DFT results

andalusite (Al2SiO5), Sb replacing Si (Sb_Si), 1 in 4
functional: SevenNet-0 (machine-learned potential)
substitution energy E_sub: 6.56 eV

Nb2Mn3Al [P63/mmc]
functional: PBEsol
length of lattice vector a: 4.817 angstrom
unit cell dimension c: 7.967 angstrom
ρ: 7.833 g/cc
average nearest-neighbor distance: 2.499 angstrom
minimum atomic pair distance r_min: 2.294 angstrom

WIrNi4 [F-43m]
functional: SG4
calculated bandgap: 0.00 eV

BaNiGe, (001) film, about 8 Å thick (on the ordered crystal's own axes), with Sn for the outermost Ge
functional: HISS
D(E) averaged from about 0.2 eV below to about 0.2 eV above EF: 0.548 states/eV per atom

rhombohedral InAlSb2 [R3m]
functional: r2SCAN
calculated widest DOS gap near the Fermi level EF: 0.779 eV
calculated ε(lowest unoccupied) − ε(highest occupied): 0.779 eV

(001) tetragonal WPd4 surface [I4/m], 5.7 Å film
functional: PBEsol
remark: doubtful: this method may have relaxed the cell to another structure than the given one
surface energy γ: 2.50 J/m²

Y3NiIn3Si2 [P31m], neutral Y-on-In antisite, 27-atom cell
functional: HSE06
D(E) averaged from about 0.4 eV below to about 0.4 eV above EF: 0.377 states/eV per atom

(11-20) rhombohedral CdIn4P4Se surface [R3m], 6.3 Å film
functional: HSE12
IP: 5.81 eV

tetragonal HfZr3TiN5 [I4mm], S replacing N (S_N) (next to 4 Hf and 2 Zr), 1 in 25
functional: HSE06
D(E) averaged from about 0.4 eV below to about 0.4 eV above EF: 0.277 states/eV per atom

cubic MgZr3O [Pm-3m], neutral antisite Zr on the Mg sublattice (Zr_Mg), 35-atom cell, from the pure elements
functional: r2SCAN
formation energy: -0.55 eV

NiSnSb [R-3m]
functional: HISS
D(E) averaged from about 0.4 eV below to about 0.4 eV above EF: 0.359 states/eV per atom

CrB-type niobium monoboride
functional: PET-MAD-S 1.6 (machine-learned potential)
volume: 11.5 A^3/atom
measured: volume 11.39 Å³/atom (diffraction)